C₄H₈N₁₀O₈ (space group P1̄), biaxially strained by +1.5% in the (001) plane
functional: r2SCAN+D3(BJ)
remark: doubtful
hole effective mass m_h* harmonically averaged over directions: 6.375 mₑ

Pd₃Ge (space group Pmmn)
functional: PBEsol
density of electronic states g(E) within roughly 0.4 eV on either side of the Fermi level: 0.469 states/eV per atom

CoCuMn₂Se₄ (space group P4̄2m)
functional: PBEsol
remark: doubtful
unit-cell edge length a: 5.506 Å
c lattice constant: 5.578 Å
volumetric mass density: 5.384 g/cm^3
average nearest-neighbor distance ⟨d_NN⟩: 2.381 Å

Bi₂Ba₄Se (space group I4/mmm)
functional: MACE-MPA-0+D3(BJ) (machine-learned potential)
isotropic shear modulus μ (Hill approximation): 9.48 GPa
Young's modulus (Voigt–Reuss–Hill average): 25.32 GPa
Poisson's ratio (Voigt–Reuss–Hill average): 0.335

Na₉AsTe₃ (space group Pm3̄m)
functional: HSE06
calculated band gap: 1.26 eV

Fe₄CrTa (space group P3̄m1), in the unit cell of TaMoFe₄
functional: PBEsol
remark: doubtful
density of electronic states g(E) within roughly 0.4 eV on either side of the Fermi level: 1.385 states/eV per atom
spin polarisation of the electronic states near the Fermi level: -1.95 %
maximum atom-resolved spin moment: 1.458 Bohr magnetons

MgMnSe2 (space group P-4m2), at 3 GPa
functional: TPSSh
magnetic moment per atom: 1.25 μB/atom

ZrAgGe (space group I4/mmm), on the lattice of ZrCuGe
functional: HSE06
density of electronic states g(E) within roughly 0.2 eV on either side of the Fermi level: 0.206 states/eV per atom

Pt5Au (space group P4/mmm)
functional: HSE06
mean atomic volume: 15.5 A^3/atom

NbSr₂AlO₆ (space group P4/mmm), P4/mmm-type order, 67% pairs of dissimilar atoms
functional: SevenNet-l3i5 (machine-learned potential)
E_form: -2.91 eV/atom

Al₂PdCaGe (space group I4mm)
functional: r2SCAN
remark: doubtful
c lattice constant: 11.44 Å

Hf3Pt4Ge4 (space group Immm)
functional: PET-OMat-S (machine-learned potential)
compression modulus: 167 GPa

Bi₄Se₇S (space group Cm), -1.6% [010] uniaxial strain
functional: rev-vdW-DF2
mean atomic volume: 27.1 A^3/atom

Cd₃N₂ (cadmium nitride) (space group P3̄m1)
functional: PET-OMAD-S (machine-learned potential)
mean atomic volume: 14.9 A^3/atom

MoCu₂Se₄ (space group C2)
functional: r2SCAN+rVV10
volumetric mass density: 5.607 g/cm^3
average nearest-neighbor distance ⟨d_NN⟩: 2.376 Å

InNi₂PtSc₄ (space group R3̄m)
functional: PBEsol
remark: without LO-TO splitting
highest-frequency Γ mode without LO–TO splitting: 250 1/cm

LuSiNO2 (space group Imma)
functional: HSE06
calculated band gap: 3.70 eV

V₂Hf₃O₁₀ (space group R3̄m)
functional: OFR2
magnetic moment per atom: 0.13 μB/atom

CsAgBr2 (space group P4/nmm)
functional: mTASK
hole effective mass m_h* harmonically averaged over directions: 1.143 mₑ

orthorhombic AgCNS, biaxially strained by +2% in the (001) plane
functional: PBEsol+D3
calculated band gap: 2.44 eV
experimental value: AgCNS (C2/c): band gap = 3.4 eV (powder, nanostructure, diffuse reflectance)

AlGaS₃ (space group Cmc2₁), biaxially strained by -2.25% in the (010) plane
functional: PET-OMAD-S+D3(BJ) (machine-learned potential)
mean atomic volume: 17.9 A^3/atom

Al₂In₃N₂As₃ (space group R3m)
functional: BEEF-vdW
calculated band gap: 0.00 eV

L10 NiFe
functional: PBEsol
mean atomic volume: 10.8 A^3/atom
experimental value: volume = 11.49 Å³/atom (diffraction)

Sc3Co2Zn (space group P4/mmm)
functional: PET-OMat-S (machine-learned potential)
elastic modulus C44: 53.41 GPa
Poisson's ratio (Voigt–Reuss–Hill average): 0.292
longitudinal acoustic velocity (polycrystalline average): 5.441 km s⁻¹
isotropic aggregate V_S: 2.946 km s⁻¹
Debye temperature derived from elastic moduli: 385.0 K

In₂NaBr₃ (space group Immm), Imm2-type ordering
functional: HSE06
volumetric mass density: 4.006 g/cm^3
average nearest-neighbor distance ⟨d_NN⟩: 3.123 Å

GaNi₆Co (space group P4/mmm)
functional: PBEsol
density of electronic states g(E) within roughly 0.2 eV on either side of the Fermi level: 1.181 states/eV per atom
spin polarisation of the electronic states near the Fermi level: -60.85 %
maximum atom-resolved spin moment: 1.735 Bohr magnetons

Ca2ZnGe (space group Fm-3m)
functional: PBEsol
E_form: -0.46 eV/atom

GeP₄S₇ (space group P3̄m1)
functional: vdW-DF3-opt1
calculated smallest valence-to-conduction band gap at the same k-point: 0.493 eV

CdC₂N₂S₂ (space group C2/c)
functional: PBEsol
E_form: 0.14 eV/atom
experimental value: CdC2N2S2 (phase not stated): formation enthalpy = 12.43 kcal/mol (298 K)

MgZnAsO₄F (space group C2/c)
functional: SevenNet-0 (machine-learned potential)
E_form: -1.90 eV/atom

LaNaK₂F₆ (space group P4/mbm)
functional: PBEsol
remark: doubtful
hole effective mass m_h* harmonically averaged over directions: 3.846 mₑ

U2Ni2In (space group P4/mbm), +0.8% biaxial strain in the (001) plane
functional: LDA
magnetic moment per atom: 0.40 μB/atom